Simulation summary

Q: What does PET-OMat-S (machine-learned potential) give for L12 Fe3Pt (Pm-3m)?
A: The cell volume per atom is 13 Å^3/atom.
Measurements on it find a volume of 12.97 Å³/atom (diffraction).

Task: estimate the r²SCAN result for Cu2KSe4Ta (Ama2) (+1% biaxial strain in the (010) plane).
Answer: largest K–ligand distance in the first coordination shell 3.945 Å and strain perpendicular to the (010) plane -0.735 %